1. LaP$_2$Ru$_2$ [I4/mmm], silver substitutional on ruthenium (Ag$_{\mathrm{Ru}}$), x_Ag = 25%: DFT-r2SCAN near-Fermi-level density of states (DOS, window half-width ≈ 0.4 eV) 0.631 states/eV per atom
2. AsLaMn [P4/nmm]: DFT-PBEsol lowest zone-center optical phonon frequency (negative if imaginary) 89.47 cm-1
3. GeIrNi [P4/nmm]: DFT-PBE near-Fermi-level density of states (DOS, window half-width ≈ 0.2 eV) 0.884 states/eV per atom
4. 2H-MoTe$_2$ [P6$_3$/mmc]: DFT (LDA) conduction-band effective mass 0.43 mₑ
5. delta-NW: DFT (LDA) lattice constant a 2.825 Å, c 2.846 Å, mass density 16.70 g/cm3, average nearest-neighbor distance ⟨d$_{NN}$⟩ 2.164 Å, shortest nearest-neighbor distance 2.164 Å; vs experiment: a = 2.89, c = 2.83 Å (diffraction), density 15940 kg/m³ (hexagonal)
6. Al$_2$GaInO$_6$ [R3], neutral gallium vacancy defect (Vac$_{\mathrm{Ga}}$), 40-site supercell: DFT-PBEsol calculated energy gap between occupied and unoccupied states 0.000 eV
7. Si$_4$TaW(010) slab [Cmmm], 8.0 Å thick layer: DFT-PBEsol workfunction 4.3 eV
8. AlCu$_2$GaSe$_4$ [I$\bar{4}$], neutral gallium antisite on the aluminum site (Ga$_{\mathrm{Al}}$), 40-site supercell: DFT-PBE average outward movement of the atoms coordinating the defect site 0.032 Å, maximum host-atom displacement 0.033 Å
9. InSe [R3m]: HSE06+D3(BJ) calculated direct band gap 1.053 eV; vs experiment: smallest direct gap 1.35 eV (rhombohedral)
10. β-Ge$_3$N$_4$(0001) slab [P6$_3$/m], 7.7 Å thick layer: DFT (LDA) (remark: doubtful: it includes the strain energy of another functional's geometry) surface energy σ 2.4 J m-2
11. Al$_4$AsP$_3$ [P$\bar{4}$3m], neutral arsenic interstitial (As$_{\mathrm{i}}$), 32-site supercell: DFT-r2SCAN highest spin magnetic moment among all atomic sites 0.190 Bohr magnetons
12. S$_8$SnTi$_2$Zr [C2/m], chlorine substitutional on sulfur (Cl$_{\mathrm{S}}$) (site 4 of 4), x_Cl = 6.25%: GFN1-xTB (tight binding) (remark: doubtful: it relaxed to a cell whose proportions differ from the given one's by over 8%) near-Fermi-level density of states (DOS, window half-width ≈ 0.4 eV) 0.471 states/eV per atom
13. alpha-Zr [P63/mmc], (11-20) surface, 9.6 Å film: DFT-r2SCAN average nearest-neighbor distance ⟨d$_{NN}$⟩ 3.060 Å, geometric slab thickness excluding atomic radii 7.835 Å, shortest nearest-neighbor distance 3.036 Å
14. AsGa$_2$P [Cm], neutral phosphorus vacancy defect (Vac$_{\mathrm{P}}$) (site 1 of 2), 32-atom supercell, elemental reference states: SevenNet-l3i5 (machine-learned potential) defect formation energy 2.7 eV
15. CoGa, (110) film, about 12 Å thick: DFT-r2SCAN workfunction 4.9 eV
16. filled skutterudite Fe$_4$NaSb$_{12}$: DFT-PBEsol near-Fermi-level density of states (DOS, window half-width ≈ 0.4 eV) 0.711 states/eV per atom, spin polarisation near the Fermi level -56.79 %, highest spin magnetic moment among all atomic sites 0.743 Bohr magnetons; vs experiment: ordered moment 0.6 μB (filled skutterudite, powder, for Fe, 2 K, neutron diffraction)
17. O$_2$Ti [Pnma]: AM05 (remark: doubtful: it includes the strain energy of another functional's geometry) ΔH$_f$ -3.1 eV/atom; vs experiment: O2Ti (rutile, P42/mnm): formation enthalpy -225 kcal/mol (298 K)
18. ST12 Ge(001) slab, H-capped slab of thickness 8.9 Å: DFT-HSE06 calculated energy band gap 1.9 eV
19. MoN$_2$W(11$\bar{2}$0) slab [P3m1], 7.3 Å thick layer: PET-OMAD-S (machine-learned potential) surface energy σ 1.6 J m-2
20. InGaNSb [P3m1], (11-20) surface, 3.9 Å film: PET-OMat-S (machine-learned potential) surface energy σ 0.1 J m-2
21. Lu$_4$O$_3$S$_3$ [Pm]: MACE-MPA-0 (machine-learned potential) Debye temperature from elastic wave velocities 250.1 K
22. sinoite (N$_2$OSi$_2$), neutral silicon interstitial (Si$_{\mathrm{i}}$), 30-atom supercell, elemental reference states: PET-OMat-S (machine-learned potential) defect formation energy 5.3 eV
23. GeO$_8$SiSn$_2$ [Imm2], aluminum substitutional on tin (Al$_{\mathrm{Sn}}$) (site 1 of 2), 1/8 substitution: r2SCAN+D3(BJ) calculated max. energy gap near E$_F$ 2.854 eV, calculated energy gap between occupied and unoccupied states 0.000 eV
24. Na3As-type Li$_3$P, tin substitutional on phosphorus (Sn$_{\mathrm{P}}$), doped at 1 in 18, biaxially strained by +2% in the (0001) plane: DFT-PBEsol lattice constant a 4.314 Å, c 7.562 Å, mean distance between the dopant and its 11 nearest neighbours 2.776 Å, change in cell volume per atom 0.881 %
25. IrV, slab cut parallel to the (110) plane, t ≈ 8 Å, outermost Ir atoms replaced with Rh: DFT-PBE calculated energy band gap 0.0 eV
26. SbScSe$_2$Te [R3m]: DFT (LDA) elastic stiffness coefficient c$_{13}$ 24.32 GPa, elastic stiffness coefficient c$_{33}$ 63.63 GPa, elastic stiffness coefficient c$_{44}$ 28.76 GPa, Poisson's ratio (Voigt–Reuss–Hill average) 0.238
27. S$_4$SnZr [P2/m]: r2SCAN+rVV10 (remark: doubtful: it includes the strain energy of another functional's geometry) ΔH$_f$ -1.2 eV/atom
28. BaSrCa2Sn2 [Pmn21]: DFT-PBEsol lattice constant a 5.186 Å, b lattice parameter 8.525 Å, c 9.556 Å
29. příbramite (CuSbSe$_2$), (010) facet, 8.1 Å thick layer: DFT-PBE surface energy σ 0.2 J m-2
30. Se$_2$Sn(10$\bar{1}$1) slab [P6$_2$22], 10.1 Å thick layer: MACE-MPA-0 (machine-learned potential) (remark: doubtful: the cells may differ in a second way, such as a distortion that only some of them made, so their differences needn't come from the stated change) surface energy σ 0.0 J m-2
31. Pb4TeSSe2 [I4/mmm], (100) surface, 12.3 Å film: PET-OMat-S (machine-learned potential) surface energy σ 0.1 J m-2
32. Ni, (111) film, about 10 Å thick, with Co for the outermost Ni: DFT-PBEsol workfunction 5.3 eV